Formula & Space group & System & observed & Theory & Remark & Result \\
\hline
CCaCo$_2$O & No. 69 & - & - & RPBE & doubtful: it includes the strain energy of another functional's geometry & formation energy -0.34 eV/atom \\
MoNb$_3$O$_8$ & No. 65 & - & - & DFT-PBEsol & - & total magnetic moment per atom 0.10 μ_B/atom \\
KPd2O3 & R-3m & - & volume 16.66 Å³/atom (293 K, diffraction) & MACE-MPA-0 (machine-learned potential) & - & mean atomic volume 17.4 Å³ per atom \\
Ge$_2$SeSn$_2$Te$_3$ & No. 8 & - & - & AM05 & - & electron effective mass m* 0.22 m_0 \\
InCuGa2O4 & P-6m2 & +0.8% biaxial strain in the (10-10) plane & - & DFT-PBE & - & E$_{strain}$ 1.514 meV/atom; average in-plane normal stress (+ tensile, − compressive) 2.391 GPa \\
Si$_2$TaZr & No. 166 & +1% (0001) biaxial strain & - & WC & doubtful: it includes the strain energy of another functional's geometry & E$_{strain}$ 0.971 meV/atom \\
CuFeNaO$_2$ & No. 62 & - & - & PBE+U & - & total magnetic moment per atom 0.80 μ_B/atom \\
GaAl5N6 & R3 & - & - & HSE06@PBE & - & computed E$_{gap}$ 4.92 eV \\